PBEsol+SOC run on cubic lead iron tungsten oxide Pb2FeWO6 (Fm-3m, No. 225) finished: magnetic moment = 0.4 μB per atom
DFT-PBEsol run on tetragonal BiAuOTe (P4/nmm, No. 129) (remark: without LO-TO splitting) finished: highest zone-center phonon = 366 cm⁻¹
GAM run on cubic MgZnAl intermetallic (F-43m, No. 216) finished: theoretical band gap = 0.0 eV
DFT-PBEsol run on MgHfPtZn (F-43m), -0.75% biaxial strain in the (001) plane finished: density of states within about 0.2 eV of the Fermi level = 0.446 states/eV per atom, mean Fermi velocity = 4.258 10⁵ m/s, energy relative to the unstrained cell = 0.544 meV/atom, mean in-plane stress, positive in tension = -0.726 GPa
PBEsol on HSE06 bands + SOC run on InS (R-3m), -1% biaxial strain in the (0001) plane finished: electron mobility at 300 K (mean over directions) = 561.4 cm²/(V s), electron mobility at 300 K (in the strained plane, on average) = 501.3 cm²/(V s), electron mobility at 300 K (normal to the strained plane) = 681.6 cm²/(V s), hole mobility at 300 K (mean over directions) = 63.75 cm²/(V s), hole mobility at 300 K (in the strained plane, on average) = 17.52 cm²/(V s), hole mobility at 300 K (normal to the strained plane) = 156.2 cm²/(V s); vs expt.: unstrained InS (orthorhombic, Pnnm): electron mobility 50 cm²/(V s)
hybrid DFT (HSE06) run on cubic rubidium lutetium silver chloride Rb2LuAgCl6 (Fm-3m, No. 225) finished: volume = 30 Å³ per atom
DD-r2SCANH run on tetragonal Li5PS (P4/mmm, No. 123) finished: theoretical band gap = 2.8 eV
SOGGA run on tetragonal beryllium zinc sulfide BeZn4S5 (I-4m2, No. 119) finished: formation energy = -0.8 eV per atom
optPBE-vdW run on tetragonal Sc3Ru2Zn intermetallic (P4/mmm, No. 123) finished: formation energy = -0.6 eV per atom
DFT-PBEsol run on wurtzite AlP, +0.8% biaxial strain in the (0001) plane finished: energy relative to the unstrained cell = 1.508 meV/atom, mean in-plane stress, positive in tension = 1.478 GPa
DFT-PBEsol run on rhombohedral AuCs3SeS (R3c, No. 161) finished: formation energy = -1.0 eV per atom
DFT-PBEsol run on Sn2Ge3S2Se3 (R3m), at 0.5 GPa (remark: without LO-TO splitting) finished: highest zone-center phonon = 238 cm⁻¹
DFT (r2SCAN) run on tetragonal Hf2Y2GeSi (P4mm, No. 99), on the lattice of Y2Ti2GeSi finished: density of states within about 0.2 eV of the Fermi level = 0.727 states/eV per atom, Drude plasma energy (mean over directions) = 3.077 eV, Drude plasma energy (along c) = 1.920 eV, resistivity times mean free path, ρλ (mean over directions) = 17.80 10⁻¹⁶ Ω m², resistivity times mean free path, ρλ (in the basal plane) = 14.07 10⁻¹⁶ Ω m², resistivity times mean free path, ρλ (along c) = 37.98 10⁻¹⁶ Ω m²
DFT-PBEsol run on tetragonal NbPd2Al intermetallic (P4/mmm, No. 123), at 6 GPa finished: lowest optical phonon at the zone centre (negative if imaginary) = 123.8 cm⁻¹
hybrid DFT (HSE06) run on tetragonal IrNiCu intermetallic (I4mm, No. 107) (remark: without LO-TO splitting) finished: highest zone-center phonon = 262 cm⁻¹
DFT (r2SCAN) run on HfZr2In9 (Fmmm) finished: density of states within about 0.4 eV of the Fermi level = 0.349 states/eV per atom, highest zone-centre vibration of the computed cell = 194.9 cm⁻¹, energy of mixing from ZrIn3 and HfIn3 in the I4/mmm structure = -0.289 meV/atom
PET-MAD-S 1.6 (machine-learned potential) run on GaAl3N4 (P-43m), -0.75% biaxial strain in the (001) plane finished: mean lattice thermal conductivity at 300 K = 122.5 W/(m K), lattice thermal conductivity across the c axis at 300 K = 121.5 W/(m K), lattice thermal conductivity along the c axis at 300 K = 124.5 W/(m K), mean lattice thermal conductivity at 300 K with a single isotope of each element = 129.1 W/(m K)
MACE-MPA-0 (machine-learned potential) run on LaLuCu2O2Te2 (P4mm) finished: lowest optical phonon at the zone centre (negative if imaginary) = 34.42 cm⁻¹
DFT (r2SCAN) run on orthorhombic sodium palladium platinum hydride Na4PdPtH4 (Cmmm, No. 65) finished: formation energy = -0.4 eV per atom
DFT-PBEsol run on SrZnGa (P63/mmc) finished: bulk modulus = 38 GPa
r2SCAN+D3(BJ) run on Ti3Zn2Ga (Cmmm) finished: density of states within about 0.2 eV of the Fermi level = 0.848 states/eV per atom
DFT-PBEsol run on orthorhombic magnesium ruthenium oxide MgRuO4 (Pnc2, No. 30), +1.6% biaxial strain in the (001) plane finished: lowest optical phonon at the zone centre (negative if imaginary) = 154.5 cm⁻¹
r2SCAN+rVV10 run on NaO3 (P21) finished: volume = 13 Å³ per atom; vs expt.: NaO3 (Imm2): volume 13.33 Å³/atom (diffraction)
DFT-PBEsol run on cubic MnGa intermetallic (Pm-3m, No. 221) finished: magnetic moment = 0.9 μB per atom